Computed values

crystal  space group  case  experimental value  theory  remark  calculated energy gap [eV]
tetragonal ScHfN2  I41/amd, No. 141  -  -  r2SCAN meta-GGA  -  0.00
orthorhombic IrP2  Fdd2, No. 43  -  IrP2 (arsenopyrite, P21/c): optical gap 1.0 eV (powder, 295 K, approximate, diffuse reflectance)  an optimally tuned hybrid with spin-orbit coupling  -  0.95
rhombohedral Fe8Al18Si5  R-3, No. 148  start: r²SCAN  -  GW (G₀W₀@r²SCAN)  -  0.36
orthorhombic LaBiO2S  Cmcm, No. 63  -  -  HSE06 hybrid DFT  -  3.26
cubic ZnSeS  P213, No. 198  -  -  HSE06 hybrid DFT  -  2.03
Ca3Lu2Ta2Mo3O20  P2/c  -  -  HSE06 hybrid DFT  -  4.84
orthorhombic Ag3PSe4  P21212, No. 18  -  -  HSE06 hybrid DFT  -  1.28
CuCl2  Pnnm  -  -  HSE06 hybrid DFT  -  2.90
orthorhombic CsGd2AgS4  Cmcm, No. 63  -  -  HSE06 hybrid DFT  -  2.31
monoclinic SmAcBe2O5  C2, No. 5  -  -  HSE06 hybrid DFT  4f levels left out  5.84
monoclinic Mg2CrH6  C2/c, No. 15  -  -  r2SCAN meta-GGA  -  0.06
rhombohedral (SF3)(BF4)  R3, No. 146  -  -  HSE06 hybrid DFT  -  7.76
monoclinic KHg2F5  P21/c, No. 14  -  -  HSE06 hybrid DFT  -  3.30
PbSn3Se4  P21/m  -  -  HSE06 hybrid DFT  -  1.06
orthorhombic Cs2RbBiTe3  Pnma, No. 62  -  -  HSE06 hybrid DFT  -  1.74
tetragonal PbYBiZrO6  P4bm, No. 100  -  -  r²SCAN+rVV10  -  1.87
tetragonal RbNaAl2Te4  P4/mcc, No. 124  -  -  HSEsol  -  2.17
rhombohedral MgAlSbTe  R3m, No. 160  -  -  HSE06 hybrid DFT  -  2.15
tetragonal Ag2BeGeTe4  I-4, No. 82  -  -  HSE06+D3  -  1.12
tetragonal Ta9B8  I-4m2, No. 119  -  -  r2SCAN meta-GGA  -  0.00
orthorhombic AlSiCN  Pmn21, No. 31  -  -  HSE06 hybrid DFT  -  4.02
YPaO4  P4/mmm  -  -  HSE06 hybrid DFT  -  4.13
PbSb2O6-type SrSb2O6  P-31m, No. 162  -  band gap 5.0 eV (powder, optical)  HSE06 hybrid DFT  -  4.90
orthorhombic CuSiB6  Cmce, No. 64  -  -  HSE06 hybrid DFT  -  1.63